Relaxed structures from a DFT study of Mn on Ti's site in SrTiO3 (Pm-3m)

They can include metastable forms and reference structures, such as a clean host or a free molecule. Learned potentials proposed many of the starting structures, and made any amorphous part.

A periodic cell (MnO36Sr12Ti11, charge -1, net moment 2 μB), relaxed in HSE06 with forces of up to 0.25 eV/Å left:
60
Lattice="3.9067 7.8133 3.9067 3.9067 3.9067 -7.8133 -3.9067 7.8133 -3.9067" pbc="T T T"
O 1.952 11.697 -9.767
O 1.958 5.86 -7.81
O 1.957 9.755 -7.804
Sr 0.008 11.725 -7.829
Sr 3.887 11.734 -7.83
O 1.945 13.671 -7.802
Sr 3.89 15.618 -7.827
O 1.954 3.909 -5.852
O 0.008 5.858 -5.86
Ti 1.992 5.859 -5.855
O 3.925 5.854 -5.856
O 1.96 7.809 -5.855
O 0.001 9.761 -5.865
Ti 1.958 9.766 -5.868
O 3.9 9.774 -5.856
O 1.944 11.714 -5.853
Ti 1.948 13.672 -5.909
O 3.905 13.67 -5.859
O 1.949 15.631 -5.853
O 5.857 15.622 -5.86
O 3.902 17.574 -5.856
Ti 5.868 9.725 -5.849
Ti -1.951 9.767 -5.812
O 1.95 1.957 -3.904
O 1.96 5.865 -3.909
Sr -3.894 7.821 -3.895
Sr -0.019 7.822 -3.896
Sr 3.924 7.803 -3.917
O -1.946 9.767 -3.919
O 1.946 9.76 -3.905
O 5.858 9.778 -3.898
Sr -0.009 11.713 -3.891
Sr 3.913 11.72 -3.91
O 1.957 13.669 -3.91
Sr 3.905 15.625 -3.916
O 0 1.955 -1.955
O 1.963 3.911 -1.96
Ti -1.963 5.9 -1.964
O 0.006 5.852 -1.959
O 1.946 7.817 -1.958
Mn -1.954 9.767 -1.954
O -0.019 9.771 -1.958
Ti 1.912 9.766 -1.959
O 3.897 9.767 -1.953
O 1.952 11.717 -1.961
O 0.004 13.678 -1.958
Ti 1.969 13.673 -1.975
O 1.957 15.621 -1.96
Ti 1.946 5.859 -1.946
O 3.904 5.865 -1.948
Ti 5.842 9.765 -1.932
Sr 0.017 3.89 0.014
O 1.949 5.87 -0.009
Sr 3.907 7.814 0.01
O 1.947 9.766 -0.005
Sr 3.899 11.718 0.004
O 1.954 13.661 -0.009
O 1.952 3.929 1.951
O 1.954 7.817 1.952
Ti 1.952 9.766 1.953

A periodic cell (MnO36Sr12Ti11, charge -1, net moment 4 μB), relaxed in HSE06:
60
Lattice="3.9067 7.8133 3.9067 3.9067 3.9067 -7.8133 -3.9067 7.8133 -3.9067" pbc="T T T"
O 1.981 5.86 -7.801
O 1.969 9.735 -7.803
Sr 0.009 11.72 -7.823
Sr 3.895 11.723 -7.821
O 1.952 13.671 -7.753
Sr 3.895 15.623 -7.821
O 0.019 5.85 -5.855
Ti 1.987 5.859 -5.852
O 3.952 5.852 -5.857
O -1.935 7.806 -5.869
O 5.853 7.915 -5.859
O 0.008 9.75 -5.891
Ti 1.956 9.769 -5.871
Ti 1.946 13.673 -5.888
O 1.934 15.633 -5.852
O 3.898 17.542 -5.863
O 1.973 3.911 -5.846
O 1.978 7.805 -5.845
Ti -1.948 9.766 -5.833
O 3.889 9.809 -5.845
Ti 5.865 9.754 -5.848
O 1.926 11.716 -5.849
O 3.903 13.674 -5.831
O -1.953 9.768 -3.967
O 1.979 5.867 -3.909
Sr -3.898 7.816 -3.9
Sr -0.011 7.814 -3.901
Sr 3.916 7.812 -3.913
O 1.926 9.759 -3.905
O 5.856 9.8 -3.898
Sr -0.011 11.719 -3.898
Sr 3.909 11.723 -3.909
O 1.957 13.666 -3.886
Sr 3.91 15.622 -3.913
O 1.98 3.91 -1.965
O 0.017 5.816 -1.969
Ti -1.96 5.871 -1.966
O -1.948 7.71 -1.955
O 1.928 7.821 -1.968
Mn -1.954 9.766 -1.954
O -0.047 9.774 -1.957
Ti 1.917 9.766 -1.962
O 3.887 9.776 -1.959
O 1.933 11.714 -1.967
O 0.007 13.71 -1.951
Ti 1.963 13.676 -1.97
Ti 1.948 5.856 -1.943
O 3.898 5.876 -1.923
Ti 5.848 9.762 -1.937
Sr 0.009 3.902 0.007
O 1.937 5.891 -0.011
Sr 3.901 7.816 0.006
O 1.924 9.766 -0.013
O 5.855 9.773 -0.021
Sr 3.902 11.715 0.002
O 1.956 13.639 -0.009
O 3.909 9.765 1.923
O 1.952 7.843 1.952
Ti 1.952 9.766 1.953
O 1.953 11.69 1.953

A periodic cell (MnO36Sr12Ti11, charge +3), relaxed in DD-RSH-CAM with forces of up to 0.23 eV/Å left:
60
Lattice="3.9067 7.8133 3.9067 3.9067 3.9067 -7.8133 -3.9067 7.8133 -3.9067" pbc="T T T"
O 1.955 7.828 -9.763
Ti 1.963 9.676 -9.753
O 0.012 9.795 -9.771
Mn 1.945 13.661 -9.759
O 1.947 13.682 -7.936
Sr 3.912 3.928 -7.799
O 1.969 5.854 -7.815
Sr -0.002 7.808 -7.802
O -1.951 9.756 -7.8
O 1.943 9.796 -7.826
Sr 0.005 11.738 -7.798
Sr 3.891 11.727 -7.825
O 1.979 3.905 -5.868
O 0.012 5.85 -5.858
Ti 1.863 5.86 -5.863
O 4.025 5.863 -5.862
O 1.97 7.805 -5.87
O 3.915 9.739 -5.863
Ti -1.956 9.764 -5.944
Ti 1.949 9.762 -5.86
O 1.963 11.732 -5.881
O 3.91 13.67 -5.876
Ti 5.859 13.668 -5.859
O 1.966 15.628 -5.885
O -1.959 7.812 -5.831
O -0.009 9.766 -5.836
Ti 1.952 13.677 -5.766
O -1.958 5.888 -3.897
O 1.976 5.853 -3.916
Sr 0.015 7.838 -3.899
Sr 3.894 7.796 -3.902
O 5.861 9.736 -3.918
O 1.937 9.774 -3.9
Sr 0.003 11.71 -3.918
Sr 3.894 11.711 -3.909
O 1.955 13.683 -3.918
O -1.956 9.772 -3.791
O -0.01 5.885 -1.961
Ti 1.951 5.857 -1.958
O 3.915 5.867 -1.969
O -1.949 7.964 -1.953
O -0.115 9.773 -1.958
Ti 2.035 9.769 -1.954
O 3.894 9.773 -1.953
Ti 5.907 9.768 -1.998
O -1.954 11.589 -1.961
O -0.009 13.65 -1.953
O -0.001 1.947 -1.937
O 1.942 3.899 -1.938
O 1.93 7.822 -1.949
O 1.933 11.721 -1.944
Ti 1.907 13.675 -1.897
Sr 0.025 3.902 0.021
O 1.955 5.834 0.007
Sr 3.901 7.809 -0.016
O 1.937 9.76 0.002
Sr -0.023 11.686 -0.031
Sr 3.913 11.711 -0.002
Ti 1.939 5.931 1.938
O 1.953 7.791 1.952

A periodic cell (MnO36Sr12Ti11, charge +3, net moment 6 μB), relaxed in DD-RSH-CAM with forces of up to 0.19 eV/Å left:
60
Lattice="3.9067 7.8133 3.9067 3.9067 3.9067 -7.8133 -3.9067 7.8133 -3.9067" pbc="T T T"
O 0.009 9.804 -9.774
Mn 1.893 13.677 -9.77
Ti 1.988 9.72 -9.721
O 2.044 15.515 -9.663
O 2.051 11.849 -9.647
O 1.915 13.678 -7.899
Sr 0.021 7.805 -7.8
Sr 3.868 7.85 -7.822
O 1.922 9.759 -7.809
Sr -0.031 11.702 -7.807
O 4.007 5.865 -6.024
Ti -1.975 9.758 -6.004
O 1.965 3.901 -5.86
Ti 1.861 5.847 -5.883
O -1.951 7.811 -5.854
O 1.934 7.812 -5.863
O 3.918 9.731 -5.862
O 1.946 11.749 -5.923
O 3.907 13.67 -5.878
Ti 5.848 13.665 -5.864
O 1.978 15.606 -5.931
O 0.014 5.829 -5.841
O -0.039 9.776 -5.764
Ti 1.94 9.754 -5.836
Ti 1.957 13.68 -5.719
Sr 0.011 11.774 -3.951
Sr 0.006 3.915 -3.898
O -1.953 5.907 -3.893
O 2.017 5.868 -3.93
Sr 0.038 7.754 -3.939
Sr 3.862 7.833 -3.92
O 1.981 9.794 -3.91
O 5.866 9.78 -3.907
Sr 3.915 11.717 -3.918
Sr 7.776 11.704 -3.922
O 1.966 13.669 -3.904
O 5.836 13.667 -3.917
O 1.972 17.549 -3.913
O -2.064 9.769 -3.812
O -1.953 3.933 -1.955
O 1.945 3.901 -1.975
Ti 1.968 5.841 -1.969
O -0.004 5.855 -1.966
O 1.887 7.843 -1.956
O -0.11 9.774 -2.014
Ti 5.927 9.774 -2.033
O 0.005 1.944 -1.94
O 3.903 5.889 -1.925
Ti 2.094 9.771 -1.947
O 3.907 9.758 -1.947
O 1.887 11.702 -1.932
O 0.007 13.684 -1.949
Ti 1.891 13.69 -1.879
O 1.954 5.814 0.015
Sr 0.041 7.753 0.041
Sr 3.884 7.803 0.003
O 1.943 9.766 0
Sr 0.049 11.747 0.044
Ti 1.941 5.886 1.939
O 1.951 7.783 1.945

A periodic cell (MnO36Sr12Ti11, net moment 3 μB), relaxed in DD-RSH-CAM with forces of up to 0.11 eV/Å left:
60
Lattice="3.9067 7.8133 3.9067 3.9067 3.9067 -7.8133 -3.9067 7.8133 -3.9067" pbc="T T T"
Sr 0.023 11.744 -11.694
O 1.952 7.824 -9.766
O 0 9.775 -9.763
Ti 1.952 9.76 -9.764
Mn 1.952 13.672 -9.767
O 1.95 15.591 -9.768
O 1.95 13.675 -7.85
Sr 3.929 7.789 -7.789
O 1.953 9.773 -7.816
Sr 0.024 11.743 -7.838
Sr 3.881 11.741 -7.837
Sr 3.881 15.6 -7.836
O 1.955 3.906 -5.861
O 0.008 5.858 -5.86
Ti 1.951 5.864 -5.856
O 3.942 5.855 -5.862
O 1.961 7.81 -5.866
Ti -1.951 9.77 -5.86
O -0.002 9.761 -5.858
Ti 1.952 9.766 -5.86
O 3.908 9.763 -5.855
Ti 5.857 9.765 -5.861
O 1.956 11.722 -5.865
Ti 1.948 13.669 -5.858
O 3.907 13.672 -5.865
Ti 5.858 13.669 -5.86
O 1.957 15.627 -5.865
O -1.955 5.865 -3.908
O 1.96 5.858 -3.909
Sr -0.028 7.835 -3.882
Sr 3.93 7.789 -3.93
O -1.951 9.765 -3.872
O 1.946 9.768 -3.906
O 5.861 9.761 -3.908
Sr -0.026 11.696 -3.883
Sr 3.905 11.719 -3.904
O 1.957 13.677 -3.917
O 5.86 13.671 -3.908
Sr 3.904 15.625 -3.906
O -0.001 5.864 -1.96
Ti 1.95 5.859 -1.952
O 3.909 5.864 -1.957
O -1.95 7.851 -1.954
O -0.035 9.771 -1.952
Ti 1.951 9.762 -1.956
O 3.899 9.768 -1.955
Ti 5.862 9.766 -1.958
O 1.952 11.72 -1.954
O 0 13.665 -1.958
O 1.949 15.625 -1.951
O -0.001 1.954 -1.949
O 1.951 3.904 -1.95
O 1.946 7.816 -1.949
Ti 1.947 13.673 -1.947
O 1.953 5.853 0.001
Sr 3.905 7.812 0
O 1.953 9.769 -0.001
O 5.856 9.762 0.008
Sr 3.905 11.718 -0.001
O 1.955 7.805 1.951

A periodic cell (MnO36Sr12Ti11, charge -1, net moment 4 μB), relaxed in DD-RSH-CAM:
60
Lattice="3.9067 7.8133 3.9067 3.9067 3.9067 -7.8133 -3.9067 7.8133 -3.9067" pbc="T T T"
Sr 0.011 11.726 -11.707
O 1.965 5.859 -7.8
Sr 3.917 7.804 -7.801
O 1.963 9.716 -7.798
Sr 0.01 11.722 -7.828
O 1.948 13.678 -7.787
O 0.017 5.851 -5.856
Ti 1.977 5.859 -5.854
O 3.93 5.852 -5.86
O -1.929 7.809 -5.856
O 5.855 7.951 -5.862
O 0.007 9.752 -5.875
Ti 1.953 9.766 -5.866
Ti 5.857 9.768 -5.856
O 1.922 11.723 -5.867
Ti 1.946 13.67 -5.889
O 3.896 13.675 -5.85
O 1.928 15.633 -5.864
O 3.893 17.53 -5.856
O 1.971 3.907 -5.838
O 1.979 7.807 -5.835
Ti -1.949 9.765 -5.832
O 3.888 9.823 -5.849
O 1.97 5.855 -3.903
Sr -0.015 7.816 -3.896
Sr 3.919 7.807 -3.919
O -1.95 9.762 -3.933
O 1.936 9.772 -3.91
O 5.858 9.815 -3.893
Sr -0.013 11.714 -3.894
Sr 3.907 11.723 -3.907
O 1.96 13.676 -3.901
Sr 3.905 15.621 -3.909
O 0.018 5.804 -1.964
Ti -1.953 5.857 -1.959
O -1.948 7.675 -1.951
O 1.928 7.821 -1.978
Mn -1.954 9.766 -1.954
O -0.025 9.774 -1.954
Ti 1.928 9.764 -1.961
O 3.889 9.776 -1.957
O 1.934 11.72 -1.975
O 0.013 13.723 -1.957
Ti 1.951 13.673 -1.962
O 1.984 3.905 -1.946
Ti 1.951 5.856 -1.949
O 3.899 5.875 -1.938
Ti 5.86 9.762 -1.946
O 1.943 5.911 -0.015
Sr -0.013 7.818 -0.014
Sr 3.905 7.816 0.001
O 1.94 9.768 -0.013
O 5.853 9.764 -0.005
Sr -0.013 11.711 -0.014
Sr 3.904 11.714 -0.001
O 1.954 13.625 -0.013
O 3.916 9.765 1.943
O 1.953 7.854 1.953
Ti 1.952 9.766 1.952
O 1.953 11.68 1.954

A periodic cell (MnO36Sr12Ti11, charge -3), relaxed in DD-RSH-CAM with forces of up to 0.11 eV/Å left:
60
Lattice="3.9067 7.8133 3.9067 3.9067 3.9067 -7.8133 -3.9067 7.8133 -3.9067" pbc="T T T"
Ti 1.937 9.813 -9.777
Mn 1.938 13.674 -9.766
O -0.025 9.819 -9.726
O 1.951 9.775 -7.799
Sr 0.024 11.747 -7.85
O 1.891 13.666 -7.748
O 3.823 5.819 -5.858
Ti 1.991 5.866 -5.856
O 1.982 7.821 -5.875
O 5.819 7.841 -5.862
O -0.009 9.718 -5.877
Ti 5.857 9.721 -5.857
Ti 1.952 9.769 -5.872
O 1.889 11.707 -5.851
O 3.893 13.606 -5.867
Ti 1.938 13.669 -5.91
Ti 5.852 13.674 -5.862
O 2.006 15.627 -5.865
O 5.797 15.609 -5.857
O -0.034 5.918 -5.816
Ti -1.951 9.771 -5.816
O 3.879 9.812 -5.826
O -1.957 9.778 -3.97
O 1.935 5.873 -3.893
Sr -3.881 7.834 -3.895
Sr -0.041 7.842 -3.891
Sr 3.933 7.791 -3.938
O 1.915 9.756 -3.914
O 5.854 9.775 -3.897
Sr -0.031 11.7 -3.885
Sr 3.909 11.717 -3.915
O 1.953 13.675 -3.888
O 5.802 13.662 -3.905
Sr 3.908 15.631 -3.921
O 2.002 3.916 -1.983
O -0.006 5.803 -1.96
Ti 1.939 5.862 -1.953
O -1.917 7.784 -1.974
O 1.905 7.802 -1.962
O 3.907 9.698 -1.959
Ti 1.896 9.764 -1.966
O 2.019 11.717 -1.977
O -0.004 13.621 -1.966
Ti 1.966 13.674 -1.974
O 1.898 15.624 -1.962
O -0.019 2.01 -1.925
O 3.882 5.904 -1.895
O 0.054 9.805 -1.92
Ti 5.833 9.767 -1.938
O 5.788 11.716 -1.946
Sr 0.03 3.883 0.017
O 1.894 5.86 -0.011
Sr -0.025 7.844 -0.038
Sr 3.895 7.816 0.004
O 1.96 9.769 0.006
O 5.808 9.758 -0.007
Sr -0.03 11.703 -0.034
Sr 3.893 11.72 -0.004
O 1.899 13.654 -0.005
O 2.009 7.824 1.941

A periodic cell (MnO36Sr12Ti11, charge -3, net moment 4 μB), relaxed in DD-RSH-CAM with forces of up to 0.19 eV/Å left:
60
Lattice="3.9067 7.8133 3.9067 3.9067 3.9067 -7.8133 -3.9067 7.8133 -3.9067" pbc="T T T"
Mn 1.939 13.673 -9.766
Ti 1.952 9.784 -9.748
O -0.014 9.918 -9.714
O 2.035 9.78 -7.893
Sr 3.907 7.821 -7.805
Sr -0.006 11.72 -7.829
Sr 3.876 15.641 -7.79
Sr 3.903 19.509 -7.816
O 1.804 13.649 -7.685
O 3.762 5.6 -5.952
O -0.018 9.581 -5.987
Ti 1.976 5.871 -5.878
O 2.121 7.736 -5.906
Ti 1.948 9.762 -5.86
Ti 5.825 9.758 -5.854
O 3.889 13.511 -5.934
Ti 1.926 13.64 -5.873
O 2.104 15.652 -5.877
O -0.042 6.035 -5.777
O 5.63 7.955 -5.81
Ti -1.939 9.767 -5.835
O 3.9 10.012 -5.796
O 1.735 11.793 -5.761
O 5.679 15.582 -5.845
O -1.845 9.851 -4.034
O 2.011 5.898 -3.889
Sr -0.005 7.814 -3.914
Sr 3.903 7.797 -3.898
O 5.916 9.849 -3.904
Sr -0.023 11.72 -3.892
Sr 3.902 11.741 -3.91
O 5.732 13.614 -3.917
O 2.016 13.746 -3.868
Sr 3.897 15.607 -3.935
O 1.875 9.704 -3.835
O -1.736 7.679 -2.051
O 2.136 3.918 -2.026
O 0.012 5.631 -2.042
Ti 1.942 5.861 -1.958
O 3.919 9.571 -2.013
Ti 1.915 9.775 -1.979
O 2.153 11.729 -2
O -0.016 13.531 -2.026
O -0.01 2.122 -1.88
O 1.764 7.791 -1.908
Ti 5.825 9.768 -1.937
O 5.619 11.693 -1.902
Ti 1.96 13.669 -1.95
O 1.772 15.633 -1.914
O 3.866 6.049 -1.831
O 0.121 9.972 -1.809
O 1.844 5.835 -0.01
Sr -0.019 7.828 -0.019
Sr 3.901 7.819 0.012
O 5.77 9.738 -0.022
O 2.071 9.788 0.024
Sr 3.89 11.711 -0.006
O 1.856 13.585 -0.031
O 2.119 7.845 1.911
Ti 1.95 9.768 1.934

A periodic cell (MnO36Sr12Ti11, charge -1, net moment 2 μB), relaxed in DD-RSH-CAM with forces of up to 0.25 eV/Å left:
60
Lattice="3.9067 7.8133 3.9067 3.9067 3.9067 -7.8133 -3.9067 7.8133 -3.9067" pbc="T T T"
O 1.955 11.649 -9.763
O 1.96 5.861 -7.807
O 1.956 9.744 -7.802
Sr 0.015 11.724 -7.832
Sr 3.886 11.729 -7.827
O 1.947 13.67 -7.778
Sr 3.888 15.619 -7.827
O 1.962 3.91 -5.851
O 0.002 5.857 -5.856
Ti 1.988 5.86 -5.854
O 3.917 5.858 -5.857
O -1.945 7.809 -5.861
O 0.004 9.759 -5.867
Ti 1.958 9.766 -5.867
O 3.897 9.786 -5.856
O 1.939 11.715 -5.855
Ti 1.947 13.671 -5.898
O 3.903 13.67 -5.855
O 1.945 15.629 -5.858
O 5.857 15.606 -5.86
O 3.902 17.563 -5.86
O 1.966 7.81 -5.85
Ti 5.867 9.743 -5.849
Ti -1.95 9.767 -5.823
O 1.964 5.863 -3.908
Sr -3.893 7.821 -3.897
Sr -0.022 7.818 -3.894
Sr 3.929 7.807 -3.918
O -1.948 9.769 -3.943
O 1.943 9.762 -3.907
O 5.859 9.787 -3.899
Sr -0.014 11.715 -3.887
Sr 3.911 11.723 -3.909
O 1.954 13.67 -3.898
Sr 3.904 15.621 -3.915
O 1.968 3.911 -1.958
O 0.009 5.839 -1.959
Ti -1.962 5.883 -1.964
O 1.941 7.816 -1.963
Mn -1.954 9.766 -1.954
O -0.012 9.767 -1.956
Ti 1.917 9.765 -1.961
O 3.903 9.769 -1.956
O 1.945 11.716 -1.961
O 0.004 13.69 -1.955
Ti 1.967 13.673 -1.973
Ti 1.946 5.859 -1.947
O 3.901 5.867 -1.946
Ti 5.844 9.765 -1.935
Sr 0.015 3.894 0.01
O 1.949 5.881 -0.011
Sr 3.909 7.817 0.009
O 1.943 9.765 -0.007
O 5.861 9.769 -0.01
Sr 3.902 11.715 0.003
O 1.952 13.652 -0.007
O 1.948 3.977 1.946
O 1.952 7.833 1.95
O 3.909 9.768 1.946
Ti 1.953 9.766 1.954

A periodic cell (MnO36Sr12Ti11, charge +3, net moment 6 μB), relaxed in HSE06 with forces of up to 0.17 eV/Å left:
60
Lattice="3.9067 7.8133 3.9067 3.9067 3.9067 -7.8133 -3.9067 7.8133 -3.9067" pbc="T T T"
O 0.008 9.81 -9.775
Mn 1.93 13.68 -9.778
Ti 1.994 9.715 -9.72
O 2.059 11.842 -9.653
O 1.913 13.675 -7.901
Sr 0.003 7.808 -7.806
Sr 3.886 7.832 -7.828
O 1.926 9.757 -7.815
Sr -0.022 11.692 -7.805
O 4.01 5.867 -6.006
Ti -1.984 9.756 -5.979
O 1.961 3.903 -5.856
Ti 1.847 5.847 -5.887
O -1.952 7.806 -5.853
O 1.932 7.813 -5.868
O 3.919 9.724 -5.863
O 1.945 11.747 -5.935
O 3.908 13.669 -5.88
Ti 5.847 13.665 -5.869
O 1.973 15.608 -5.935
Ti 1.936 9.75 -5.83
O -0.04 9.775 -5.766
Ti 1.963 13.677 -5.732
Sr 0.004 3.905 -3.902
O -1.96 5.91 -3.895
O 2.035 5.869 -3.939
Sr 0.019 7.775 -3.929
Sr 3.874 7.834 -3.911
O 1.978 9.795 -3.913
O 5.859 9.782 -3.903
Sr 3.902 11.72 -3.918
Sr 7.788 11.716 -3.925
Sr 0.006 11.751 -3.94
O 1.965 13.668 -3.91
O 5.845 13.667 -3.913
O 1.969 17.549 -3.901
O -2.078 9.771 -3.806
O -1.952 3.93 -1.953
O 1.945 3.907 -1.973
Ti 1.98 5.839 -1.977
O -0.004 5.852 -1.97
O 1.879 7.845 -1.956
O -0.089 9.775 -1.993
Ti 5.932 9.777 -2.031
O 0.005 13.685 -1.95
O 3.902 5.893 -1.929
Ti 2.079 9.771 -1.939
O 3.902 9.761 -1.945
O -1.85 11.617 -1.85
O 1.882 11.702 -1.933
O 3.916 13.639 -1.937
Ti 1.885 13.691 -1.877
O 1.954 5.813 0.015
Sr 0.039 7.771 0.037
Sr 3.895 7.812 -0.002
O 1.943 9.766 0.002
Sr 0.045 11.737 0.045
Ti 1.935 5.893 1.93
O 1.951 7.785 1.946
O 3.905 9.758 1.959

A periodic cell (MnO36Sr12Ti11, charge -3, net moment 4 μB), relaxed in HSE06 with forces of up to 0.20 eV/Å left:
60
Lattice="3.9067 7.8133 3.9067 3.9067 3.9067 -7.8133 -3.9067 7.8133 -3.9067" pbc="T T T"
Mn 1.941 13.672 -9.765
Ti 1.951 9.786 -9.747
O -0.012 9.933 -9.705
O 2.044 9.796 -7.881
Sr 3.903 7.818 -7.81
Sr -0.007 11.72 -7.821
Sr 3.879 15.641 -7.794
O 1.794 13.639 -7.695
O 3.771 5.588 -5.964
O -0.015 9.568 -5.989
Ti 1.978 5.873 -5.878
O 2.137 7.748 -5.911
Ti 1.948 9.76 -5.857
Ti 5.834 9.755 -5.855
O 3.888 13.5 -5.941
Ti 1.925 13.639 -5.874
O 2.122 15.65 -5.891
O -0.043 6.049 -5.77
O 5.611 7.948 -5.804
Ti -1.943 9.768 -5.832
O 3.895 10.017 -5.79
O 1.727 11.782 -5.763
O 5.661 15.583 -5.835
O -1.829 9.863 -4.025
O 2.019 5.905 -3.89
Sr -0.009 7.811 -3.915
Sr 3.905 7.794 -3.895
O 5.927 9.854 -3.906
Sr -0.019 11.723 -3.891
Sr 3.903 11.736 -3.907
O 5.722 13.608 -3.918
O 2.023 13.754 -3.869
Sr 3.894 15.61 -3.928
O 1.86 9.701 -3.848
O -1.723 7.688 -2.061
O 2.151 3.917 -2.028
O 0.011 5.618 -2.047
Ti 1.94 5.862 -1.962
O 3.918 9.556 -2.029
Ti 1.911 9.772 -1.981
O 2.166 11.73 -2.007
O -0.017 13.511 -2.036
Ti 1.963 13.665 -1.953
O -0.007 2.137 -1.862
O 1.746 7.793 -1.898
Ti 5.82 9.769 -1.935
O 5.611 11.694 -1.899
O 1.761 15.634 -1.9
O 3.866 6.063 -1.82
O 0.113 9.99 -1.801
O 1.839 5.823 -0.008
Sr -0.019 7.827 -0.02
Sr 3.903 7.825 0.015
O 5.766 9.728 -0.023
O 2.075 9.798 0.024
Sr 3.892 11.706 -0.004
O 1.848 13.58 -0.028
Sr -0.007 15.604 -0.01
O 2.126 7.844 1.902
Ti 1.953 9.77 1.935

A periodic cell (MnO36Sr12Ti11, charge +3, net moment 6 μB), relaxed in DD-RSH-CAM with forces of up to 0.28 eV/Å left:
60
Lattice="3.9067 7.8133 3.9067 3.9067 3.9067 -7.8133 -3.9067 7.8133 -3.9067" pbc="T T T"
O 0.009 9.814 -9.784
O 1.937 7.835 -9.75
Mn 1.942 13.675 -9.713
O 1.78 13.678 -7.932
O 2.029 5.855 -7.787
Sr 0.023 7.814 -7.818
Sr 3.852 7.872 -7.837
O -1.947 9.76 -7.808
O 1.956 9.814 -7.84
Sr 0.01 11.693 -7.785
Sr 3.912 11.682 -7.76
Sr 3.928 15.64 -7.758
Ti -1.964 9.757 -6
Ti 1.806 5.842 -5.862
O 1.956 7.797 -5.867
O 3.929 9.716 -5.861
O 1.962 11.731 -5.866
O 3.893 13.677 -5.909
O 1.973 15.634 -5.869
O -1.954 7.835 -5.788
O -0.001 9.76 -5.849
Ti 1.913 9.762 -5.82
O 5.842 11.697 -5.842
O 4.021 5.857 -5.727
Ti 1.952 13.689 -5.747
Sr 0.025 11.768 -3.951
Sr -0.003 3.91 -3.888
O 1.953 5.837 -3.906
Sr 0.039 7.769 -3.933
Sr 3.9 7.838 -3.896
O 5.877 9.723 -3.914
O 1.95 9.772 -3.908
Sr 3.905 11.717 -3.938
Sr 7.755 11.681 -3.947
O 1.959 13.693 -3.918
O -2.006 9.747 -3.808
O -1.836 7.934 -2.059
O -1.843 11.605 -2.059
O -0.005 5.829 -1.962
Ti 1.966 5.861 -1.962
O 1.881 7.846 -1.963
O 3.904 9.773 -1.959
Ti 5.935 9.769 -2.028
O 1.876 11.695 -1.96
O 5.868 11.718 -1.969
O 0.007 13.7 -1.959
O 3.903 13.651 -1.963
O 1.959 3.873 -1.878
Ti -1.911 5.831 -1.925
O 3.896 5.881 -1.931
O -0.078 9.785 -1.92
Ti 2.097 9.774 -1.944
Ti 1.869 13.67 -1.88
O 1.945 5.889 0.005
Sr 3.888 7.803 -0.004
O 1.973 9.768 0.005
O 1.951 13.648 -0.012
Ti 1.919 5.883 1.908
Ti 1.972 9.763 1.934
O 3.903 9.764 1.931

A periodic cell (MnO36Sr12Ti11, charge -1, net moment 4 μB), relaxed in DD-RSH-CAM with forces of up to 0.14 eV/Å left:
60
Lattice="3.9067 7.8133 3.9067 3.9067 3.9067 -7.8133 -3.9067 7.8133 -3.9067" pbc="T T T"
O 0.008 9.782 -9.779
O 1.951 15.607 -9.76
O 1.982 5.867 -7.819
Sr 0.005 7.814 -7.817
O 1.976 9.79 -7.82
Sr 0.015 11.728 -7.829
Sr 3.89 11.728 -7.823
Sr 3.891 15.619 -7.821
O 1.959 13.659 -7.674
O 0.004 5.868 -5.858
Ti 1.987 5.867 -5.866
O 3.889 5.858 -5.85
O 1.954 7.819 -5.881
Ti 5.86 9.74 -5.854
Ti -1.953 9.767 -5.857
O 0.011 9.765 -5.908
Ti 1.95 9.772 -5.861
O 3.905 9.758 -5.854
Ti 1.956 13.672 -5.861
O 1.959 11.701 -5.812
O 3.922 13.669 -5.811
O 1.963 15.634 -5.821
O -1.959 9.782 -4.045
O -1.946 5.877 -3.906
O 1.963 5.894 -3.907
Sr -3.894 7.819 -3.904
Sr -0.014 7.818 -3.903
Sr 3.924 7.805 -3.91
O 1.944 9.733 -3.908
O 5.852 9.751 -3.91
Sr -0.009 11.712 -3.892
Sr 3.91 11.716 -3.897
O 1.954 13.651 -3.863
O -1.958 3.918 -1.957
O 1.949 3.926 -2.002
Ti -1.951 5.879 -1.959
O 0.001 5.868 -1.962
Ti 1.958 5.854 -1.958
O -1.954 7.832 -1.965
Mn -1.953 9.764 -1.952
O 0.018 9.769 -1.965
Ti 1.92 9.758 -1.953
O 3.903 9.76 -1.959
O 5.85 11.731 -1.969
Ti 1.965 13.671 -1.967
O 1.944 15.621 -1.997
O 3.894 5.862 -1.906
O 1.954 7.809 -1.931
Ti 5.849 9.768 -1.937
O 1.964 11.711 -1.941
O -0.007 13.66 -1.947
Sr 0.012 3.894 -0.001
O 1.929 5.837 0.007
Sr 3.906 7.812 0.004
O 1.922 9.762 0.003
O 5.86 9.791 -0.044
Sr 3.906 11.722 -0.011
O 3.891 9.773 1.899
O 1.955 7.804 1.951
Ti 1.956 9.762 1.951
